DFT results

PET-MAD-S 1.6+D3(BJ) (machine-learned potential) gives BiSbSeTe2 (space group Cm, no. 8) (-1% biaxial strain in the (001) plane) a strain energy Es of 0.903 meV atom⁻¹ and a mean biaxial stress (tension positive) of -0.459 GPa.
PET-OMAD-S (machine-learned potential) predicts that ordered W0.75Mo0.25O3 (space group P4, no. 75) (-1.5% biaxial strain in the (001) plane, other dimensions held) has a strain energy Es of 3.231 meV atom⁻¹ and a mean biaxial stress (tension positive) of -2.705 GPa.
DFT (LDA) gives rock-salt InN (space group Fm-3m) (on the lattice of ScN) a Hill-averaged shear modulus GH of 157.9 GPa, a VRH Young's modulus of 410.2 GPa, an elastic constant C11 of 582.2 GPa, an elastic constant C12 of 219.4 GPa and an elastic constant C44 of 143.9 GPa.
revPBE predicts that rock salt niobium carbide (space group Fm-3m, no. 225) has a mean atomic volume of 11 Å^3/atom. Experimentally, it has a volume of 11.16 Å³/atom (diffraction).